DFT results

stannite-type Cu₂CdSnTe₄, uniaxially strained by +1.5% along [100] | DFT-HSE06 | theoretical minimum direct energy gap: 0.699 eV | elastic strain energy: 0.762 meV/atom | applied uniaxial stress (σ > 0 for tension): 0.538 GPa
InGa₂P₃ (P3m1, No. 156) | DFT (LDA) | theoretical minimum direct energy gap: 0.956 eV
trilithium vanadate (I4̄2m, No. 121) | DSH | theoretical minimum direct energy gap: 8.094 eV [measured: Li3VO4 (Pmn21): optical gap = 3.87 eV (single crystal, UV-visible transmission edge)]
MgZnS₂ (R3m, No. 160), at the lattice parameters of MgZnSe₂ | DSH | theoretical minimum direct energy gap: 3.650 eV